Task: estimate the PET-OMat-S (machine-learned potential) result for Mn3HgTe4 (P1).
Answer: E_form -0.11 eV/atom

Q: What does PET-OMAD-S (machine-learned potential) give for Ba2SSe3Te2 (Fmm2, No. 42)?
A: The Voigt–Reuss–Hill shear modulus is 17.97 GPa, the isotropic Young's modulus in the Voigt–Reuss–Hill (VRH) scheme is 46.59 GPa, the highest Γ-point phonon frequency of the simulation cell is 169.9 cm⁻¹, the Poisson's ratio from the Hill-averaged bulk and shear moduli is 0.296, the longitudinal sound speed in the polycrystalline material is 3.323 km/s and the transverse wave speed c_T in a polycrystalline solid is 1.788 km/s.

Task: estimate the r2SCAN result for Au3KNa2PSb (R3m, No. 160).
Answer: volume 25.0 Å^3/atom

Task: estimate the LDA result for Mg4AsPN6 (Cm).
Answer: orientationally averaged effective hole mass (harmonic average) 1.333 m0

Q: What does MACE-MPA-0 (machine-learned potential) give for CaGePt (P63/mmc, No. 194)?
A: The Voigt–Reuss–Hill shear modulus is 29.06 GPa, the isotropic Young's modulus in the Voigt–Reuss–Hill (VRH) scheme is 75.87 GPa, the single-crystal elastic constant C11 is 161.1 GPa, the single-crystal elastic constant C12 is 85.09 GPa, the single-crystal elastic constant C13 is 55.62 GPa and the single-crystal elastic constant C33 is 46.66 GPa.

Q: What does HSE06 give for Al2B2InN5 (Imm2, No. 44)?
A: The volume is 9.1 Å^3/atom.

Task: estimate the HSE06 result for AsCdGaO (R3m, No. 160).
Answer: average DOS within approximately ±0.2 eV of the Fermi level 0.044 states/eV per atom

Q: What does HSE06 give for wolframite-type NbO4Sc?
A: The volume is 11.6 Å^3/atom.

Q: What does SOGGA11 give for AlCaOSb (P63mc, No. 186)?
A: The min. optical phonon freq. at Γ (imag. as negative) is 48.22 cm⁻¹.

Task: estimate the LDA result for S5TeZr3 (P3m1, No. 156) (uniaxially strained by +1.5% along [11-20]).
Answer: average DOS within approximately ±0.2 eV of the Fermi level 0.208 states/eV per atom, E_strain 1.664 meV per atom and tension-positive uniaxial stress 1.593 GPa

Task: estimate the PBEsol+SOC result for brannerite-type CuO6V2 (C2/m, No. 12).
Answer: magnetic moment 0.11 μB per atom

Task: estimate the r2SCAN+D3(BJ)-ATM result for As3GaIn5PSb2 (P1, No. 1) (-2.4% biaxial strain parallel to (010)).
Answer: E_strain 8.846 meV per atom and average of the two in-plane principal stresses (tension taken as positive) -2.109 GPa

Q: What does HSE06 give for Hg2Zn3STe4 (R3m)?
A: The E_form is -0.47 eV/atom.

Q: What does PBEsol give for C2InSeTi4 (P-6m2, No. 187)?
A: The volume is 13.9 Å^3/atom.

Measurements on O4TaY (P2/c) find a band gap of 5.1 eV (powder, absorption edge and luminescence excitation).
Task: estimate the HSE06 result for M'-O4TaY.
Answer: calculated bandgap 5.76 eV

Q: What does PET-MAD-S 1.6 (machine-learned potential) give for Ba2Cu2SSeTe (Cm, No. 8) (-1% biaxial strain parallel to (001))?
A: The volume is 25.8 Å^3/atom.

Q: What does LAK give for L12 CrNi3 (Pm-3m, No. 221)?
A: The magnetic moment is 1.08 μB per atom.

Task: estimate the r2SCAN+SOC result for AsCa2Rb2Sb (P4mm, No. 99).
Answer: volume 38.1 Å^3/atom

Q: What does WC give for GeIrTi (P-6m2, No. 187) (uniaxially strained by +0.75% along [0001])?
A: The average DOS within approximately ±0.2 eV of the Fermi level is 0.704 states/eV per atom and the mean carrier speed at the Fermi energy is 3.991 10⁵ m/s.

Task: estimate the PBEsol result for GaSc2AlN4 (Cm).
Answer: longitudinal sound speed in the polycrystalline material 8.963 km/s, transverse wave speed c_T in a polycrystalline solid 5.271 km/s and θ_D^el 804.9 K

Q: What does LDA give for AuN2Te (P-1, No. 2)?
A: The volume is 23.8 Å^3/atom.

Task: estimate the HSE06 result for CoFe2Ni2Pt (P4mm, No. 99) (-1.6% biaxial strain parallel to (110)) (remark: doubtful: it relaxed to a cell whose proportions differ from the given one's by over 8%).
Answer: volume 12.5 Å^3/atom

Task: estimate the BLYP result for Ag3LaPt2 (P6/mmm, No. 191).
Answer: volume 21.7 Å^3/atom

Q: What does PET-MAD-S 1.6 (machine-learned potential) give for ordered GaP0.4Sb0.6 (I-4m2, No. 119)?
A: The volume is 25.2 Å^3/atom.

Task: estimate the r2SCAN result for In3GaN2Sb2 (C2/m).
Answer: E_form 0.38 eV/atom

Q: What does PBEsol give for CoCsS2 (Immm, No. 71)?
A: The volume is 25.8 Å^3/atom.

Task: estimate the HSE06 result for AgLiCu2Br4 (I222) (on the lattice of KLiCu2Br4) (remark: without LO-TO splitting).
Answer: highest optical phonon frequency at Γ 262 cm⁻¹

Task: estimate the HSE06 result for HfN3RuV (Imm2, No. 44) (remark: doubtful: a missing or small moment may come from starting with too little spin, or none).
Answer: volume 10.5 Å^3/atom

Task: estimate the N12 result for As3In5O2S (Pmm2, No. 25).
Answer: volume 26.1 Å^3/atom

Q: What does SCAN+rVV10 give for Al3Ca4LiN6 (Im-3m, No. 229)?
A: The volume is 15.8 Å^3/atom.

Task: estimate the PBEsol result for ordered Zr0.75Ti0.25O2 (P-43m, No. 215) (-0.8% biaxial strain parallel to (001)) (remark: without LO-TO splitting).
Answer: highest optical phonon frequency at Γ 732 cm⁻¹

Q: What does PBEsol give for HfTa2W3 (P-3m1, No. 164)?
A: The average DOS within approximately ±0.2 eV of the Fermi level is 0.976 states/eV per atom, the Voigt–Reuss–Hill shear modulus is 70.20 GPa, the isotropic Young's modulus in the Voigt–Reuss–Hill (VRH) scheme is 191.6 GPa, the single-crystal elastic constant C11 is 325.1 GPa, the single-crystal elastic constant C12 is 186.3 GPa and the single-crystal elastic constant C13 is 191.8 GPa.